Calculated properties

## Hf(CN2)2 (space group Pnnm)
r²SCAN+rVV10 results
volume per atom: 14.7 A^3/atom

## TiNbP4 (space group Cm)
r²SCAN results
volume per atom: 15.8 A^3/atom

## SbSeI (space group Pnma)
HSE06+D3 results
volume per atom: 29.5 A^3/atom
expt.: volume = 31.15 Å³/atom (diffraction)

## AgHg2Te2I (space group Cm)
HSE06+D3 results
volume per atom: 33.8 A^3/atom

## HgCo2O4 (space group Fd-3m)
r²SCAN+U results
volume per atom: 10.7 A^3/atom

## CsRbI3 (space group Cmmm)
r²SCAN+rVV10 results
volume per atom: 53.3 A^3/atom

## Ca2NiHg (space group Cmcm)
r²SCAN results
volume per atom: 25.3 A^3/atom

## LiRh (space group P-6m2)
r²SCAN results
volume per atom: 13.2 A^3/atom

## CuBr (space group Cmcm)
r²SCAN+rVV10 results
volume per atom: 23.3 A^3/atom
expt.: CuBr (F-43m): volume = 23.03 Å³/atom (diffraction)

## LaHgI5 (space group Cm)
HSE06+D3 results
volume per atom: 39.1 A^3/atom

## NaI2O4F3 (space group C2/m)
r²SCAN results
volume per atom: 15.0 A^3/atom

## W(BO3)2 (space group P-3)
r²SCAN+rVV10 results
volume per atom: 11.1 A^3/atom

## Ge2Sb2Te5 (space group R-3m)
r²SCAN+D4 results
volume per atom: 30.3 A^3/atom

## BeP2O6 (space group Aea2)
r²SCAN+rVV10 results
volume per atom: 15.1 A^3/atom
expt.: BeP2O6 (P21/c): volume = 11.51 Å³/atom (diffraction)

## GaNbOCl5 (space group P-1)
r²SCAN+D4 results
volume per atom: 27.4 A^3/atom

## ZnIr2S4 (space group Fd-3m)
r²SCAN+rVV10 results
volume per atom: 17.6 A^3/atom

## HfBeB (space group Pmmm)
r²SCAN+rVV10 results
volume per atom: 11.2 A^3/atom

## NaO2H (space group P21)
HSE results
volume per atom: 10.1 A^3/atom

## Cs3Ag2Ge2Cl9 (space group Cm)
r²SCAN results
volume per atom: 30.4 A^3/atom

## CaCu5-type LaCu5
r²SCAN results
volume per atom: 15.5 A^3/atom

## KBa2H2I3 (space group I4mm)
r²SCAN results
volume per atom: 34.8 A^3/atom

## LiMgIrZn (space group F-43m)
GGA-PBEsol results
volume per atom: 14.2 A^3/atom

## Cu2PtBr6 (space group P-31m)
r²SCAN+rVV10 results
volume per atom: 22.6 A^3/atom

## Li2Hg3PbBi4 (space group P4/mmm)
r²SCAN+rVV10 results
volume per atom: 26.5 A^3/atom

## Pt4SiBi2 (space group P4/nmm)
r²SCAN+rVV10 results
volume per atom: 20.5 A^3/atom

## ThOsP (space group P4/nmm)
r²SCAN results
volume per atom: 19.9 A^3/atom

## marcasite-type FeSe2 (space group Pnnm)
r²SCAN+rVV10 results
volume per atom: 16.3 A^3/atom
expt.: volume = 16.52 Å³/atom (198 K, diffraction)

## Mg3PtAu2In3 (space group P-62m)
GGA-PBE results
volume per atom: 20.4 A^3/atom

## NbOCl2 (space group C2)
r²SCAN+D4 results
volume per atom: 20.6 A^3/atom

## Na2SO4·H2O (space group Pmn21)
GGA-PBEsol results
volume per atom: 11.5 A^3/atom

## triclinic Ag2Mo2O7
r²SCAN results
volume per atom: 13.3 A^3/atom
expt.: volume = 13.37 Å³/atom (diffraction)

## NaSn2As2 (space group R-3m)
r²SCAN+rVV10 results
volume per atom: 25.4 A^3/atom
expt.: volume = 25.55 Å³/atom (diffraction)